At the HSE06 level, Ca2MoO4 [Pbca] shows an ε_∞ of 4.54, a lowest zone-centre optical mode frequency of 84 1/cm and a wavenumber of the highest vibrational mode at the Brillouin zone center with TO–LO splitting of 746 1/cm. According to r2SCAN, the barium iridium oxide BaIrO4 [P-1] (remark: without scattering by spins) has a κ_ph,a (300 K, r2SCAN BTE) of 1.21 W/(m K), a κ_L along b at 300 K (r2SCAN, phonon BTE) of 4.03 W/(m K), a c-axis phonon thermal conductivity κ_ph at T = 300 K (Boltzmann transport equation, r²SCAN meta-GGA) of 1.26 W/(m K), a r2SCAN-BTE orientationally averaged lattice thermal conductivity at 300 K in the isotopically pure limit of 2.17 W/(m K) and a phonon thermal conductivity κ_ph in the direction where it is highest, from the Boltzmann equation with r2SCAN at 300 K of 4.07 W/(m K). According to PBEsol, with the gap widened to HSE06's, K2AgP [Cmcm] has a high-frequency dielectric constant with the band gap corrected to the HSE06 value of 5.8 and an ε_static (E_g widened to the HSE06 value) of 11.4. According to the bands' velocities (r2SCAN, with PBEsol's spin-orbit correction), Ta4Nb4Re intermetallic [C2/m] (spin-orbit: if heavy) has a r²SCAN intraband plasma frequency with spin-orbit coupling correction, if any of 4.63 eV. At the r2SCAN level, the barium indium oxide BaIn2O4 [P21/c] shows an atomic volume of 14.8 Å^3/atom. Experiment gives it a volume of 14.68 Å³/atom (diffraction). At the HSE06 level, GeMoO4 [I41md] shows an atomic volume of 10.3 Å^3/atom. At the r2SCAN, from the Fermi surface level, Na3Ag [Pmmn] shows an average unscreened plasma frequency of 4.89 eV. At the r2SCAN+rVV10 level, the (100) surface of CaLa2Sb2 [P4/mbm] shows an E_surf of 0.87 J/m². At the Eliashberg theory (on r2SCAN's linear response, with PBEsol's spin-orbit correction) level, the yttrium thorium phosphide Y3ThP4 [Cmmm] shows a Sommerfeld coefficient γ (r2SCAN, SOC-corrected where applicable) of 4.78 mJ/(mol K²), an anisotropic Migdal–Eliashberg critical temperature T_c (r²SCAN, SOC-corrected where applicable) of 0.0 K, a dimensionless e-ph coupling constant of 0.18, a superconducting T_c within the isotropic approximation to Eliashberg theory of 0.0 K, a λ_ep⟨(ħω)²⟩ in r²SCAN, including any correction for spin–orbit coupling of 128 meV² and an Allen-Dynes logarithmic average frequency ω_ln (r2SCAN, any SOC correction included) of 22.6 meV. At the HSE06 level, Pb2YSbO6 [Fm-3m] shows a calculated bandgap energy of 3.61 eV. At the r2SCAN level, brannerite-type CuV2O6 [C2/m] shows a theoretical density of 4.38 g/cc, an E_compound − E_competing phases of 8 meV atom⁻¹ and a cohesive energy of 5.48 eV per atom. At the HSE06 with independent particles, at long wavelengths level, the titanium niobium oxide TiNb3O6 [R-3] (wavelength: 589) shows an independent-particle refractive index n(λ → ∞) from the HSE06 band structure of 2.875 and a static birefringence Δn (HSE06, IPA) of 0.126. At the Boltzmann equation in r2SCAN+rVV10 level, the magnesium gallium tin nitride MgGa2SnN4 [I-42m] shows a coherence fraction κ_C/(κ_P + κ_C) at 300 K from r2SCAN BTE calculations of 0.21 %, a max-to-min anisotropy ratio of the phonon thermal conductivity at 300 K from r²SCAN BTE calculations of 1.00, a lattice thermal conductivity along the least conductive direction at 300 K (BTE, r2SCAN) of 69.81 W/(m K), a mean phonon Γ/ω at 300 K (r2SCAN BTE) of 0.39 % and a BTE-calculated mean phonon thermal conductivity κ_ph at 300 K using the r²SCAN functional of 69.90 W/(m K). At the DD-r2SCANH level, P2H [C2/m] shows a DD-r²SCANH E_g(min. direct) − E_g(fundamental) of 0.17 eV. At the r2SCAN+rVV10 level, the yttrium zinc telluride Y4ZnTe3 [Cmmm] shows an incompressibility of 62 GPa. At the r2SCAN level, cubic double perovskite Sr2AlNbO6 (non-spin-polarized) shows an atomic volume of 11.8 Å^3/atom. At the r2SCAN level, the magnesium palladium silicide MgPd2Si [Cmcm] shows an incompressibility of 120 GPa. According to phonons at Γ and the response to a field (r2SCAN+rVV10), the zinc beryllium telluride ZnBe2Te3 [Cc] has an AMSET input static dielectric constant ε_0 of 9.0 and an effective polar phonon energy of 36 meV. At the r2SCAN+U level, the praseodymium nickel zirconium oxide Pr2NiZrO6 [P21/c] shows a formation energy per atom of -3.25 eV per atom. According to r2SCAN, the calcium indium nitride Ca3InN3 [P63/m] has an atomic volume of 17.2 Å^3/atom. At the r2SCAN level, the silver indium gallium oxide Ag2InGaO4 [R-3m] shows a formation energy per atom of -1.28 eV per atom. At the strained cells' stresses (r2SCAN+rVV10) level, delafossite CuGaO2 [R-3m] shows a longitudinal elastic modulus (AMSET input) of 268 GPa. At the HSE06 level, beta-Li3VO4 shows a magnetization M of 0.00 Bohr magnetons per atom. At the r2SCAN+rVV10 level, the (110) surface plane of potassium indium selenide KInSe2 [I-42d] shows an E_surf of 0.45 J/m². At the MPB, on r2SCAN with the gap of HSE06 level, thortveitite-type Cd2As2O7 shows a lower wavelength bound of a waveguide's anomalous-dispersion regime of 679 nm. At the PBEsol level, Ti4NbN4 [I4/m] shows a formation energy per atom of -1.71 eV per atom. According to r2SCAN+rVV10, the (011) surface plane of MgSn2Bi2 intermetallic [Cmc21] has an E_surf of 0.45 J/m². At the r2SCAN level, Sc10Tl4O3 [I4/mmm] shows an elastic shear modulus of 54 GPa and a Young's modulus of elasticity of 136 GPa. At the r2SCAN level, Ca3Si3O8(OH)2 [P-1] shows a formation energy per atom of -2.91 eV per atom. At the PBEsol level, the hafnium molybdenum oxide HfMoO4 [C2/m] shows a theoretical density of 8.33 g/cc and a total density of states (TDOS) at E_F of 0.17 per eV per atom. According to Boltzmann equation in the hybrid HSE06, LiFeGe2O6 [C2/c] has a HSE06 BTE fraction of phonon thermal conductivity arising from intermode tunneling at 300 K of 9.02 % and a mode-averaged relative phonon linewidth ⟨Γ/ω⟩ (HSE06 + BTE, 300 K) of 2.56 %. At the r2SCAN level, cubic perovskite BaTiO3 shows a magnetization M of 0.00 Bohr magnetons per atom.